DFT results

C<sub>3</sub>H<sub>6</sub>NSb (C2/c, No. 15) was studied in BEEF-vdW, where its cell volume per atom equals 13.6 Å^3/atom. Experiment gives it a volume of 12.48 Å³/atom (173 K, diffraction). TaSeS (R3m, No. 160) (R3m ordering, 15% unlike pairs) was studied in rev-vdW-DF2, where its mean density of states in a window of roughly ±0.4 eV centred on E<sub>F</sub> equals 0.654 states/eV per atom. VCu<sub>3</sub> (Pmmn, No. 59) was studied in PBEsol, where its lowest zone-centre optic mode frequency (negative when imaginary) equals 103.3 cm^-1. MnIrNiAl (Pmmm, No. 47) was studied in PBEsol+DMFT, where its highest long-lived on-site d-electron moment in the paramagnetic (PM) phase equals 3.589 Bohr magnetons and its largest instantaneous d-electron local moment equals 3.740 Bohr magnetons. Within PBEsol, LaNi<sub>2</sub>S<sub>4</sub> (I4<sub>1</sub>/a, No. 88) (collinear AFM, moments changing sign from one (110) plane to the next) (remark: doubtful: the cells may differ in a second way, such as a distortion that only some of them made, so their differences needn't come from the stated change) is found to have a total energy relative to the FM-initialised calculation of -22.41 meV per Ni atom. Within HSE06, Na2UO4 (Pbam) is found to have a theoretical band-gap energy of 3.86 eV. Hf5In2N3 (R-3m) was studied in vdW-DF2, where its cell volume per atom equals 16.8 Å^3/atom. zircon-type YbAsO<sub>4</sub> (-1.5% uniaxial strain parallel to [001]) was studied in HSE06 (remark: 4f levels left out), where its theoretical smallest valence-to-conduction band gap at the same k-point equals 6.082 eV, its orientationally averaged effective hole mass (harmonic average) equals 2.643 m_0, its strain energy equals 2.737 meV per atom and its tension-positive uniaxial stress equals -4.555 GPa. Within AK13, Rb<sub>2</sub>PbSe<sub>2</sub> (Ibam, No. 72) is found to have a theoretical band-gap energy of 2.58 eV. Within HSE06, MnPdP (Pmmn, No. 59) (ferromagnetic alignment) is found to have a magnetic moment of 0.78 μ_B/atom. Al<sub>3</sub>B<sub>5</sub>N<sub>6</sub>Sb<sub>2</sub> (Pm, No. 6) was studied in LDA, where its theoretical band-gap energy equals 0.00 eV. ZrNiAgSi2 (I-4m2) was studied in SevenNet-0 (machine-learned potential), where its cell volume per atom equals 15.8 Å^3/atom. Within optB88-vdW, NaBaLaBr<sub>6</sub> (P3, No. 143) (remark: doubtful: it includes the strain energy of another functional's geometry) is found to have a ΔH<sub>f</sub> of -2.62 eV atom⁻¹. Within HSE06, Ga4Al2AsSb5 (C2) (-0.5% biaxial strain in the (001) plane) (remark: doubtful) is found to have an effective mass of electrons of 0.07 m_0. 2H-YCuO<sub>2</sub> (P6<sub>3</sub>/mmc, No. 194) (biaxial ε<sub>∥</sub> = -4.5%, (0001) plane) was studied in r²SCAN (remark: doubtful), where its orientationally averaged effective hole mass (harmonic average) equals 5.200 m_0. Within PBEsol+SOC, Mn8C (Fm-3m) (remark: doubtful) is found to have a mean density of states in a window of roughly ±0.2 eV centred on E<sub>F</sub> of 1.031 states/eV per atom, a largest single-site spin moment (m<sub>max</sub>) of 1.994 Bohr magnetons and a largest magnitude of the atomic orbital moment μ<sub>L</sub> of 0.010 Bohr magnetons.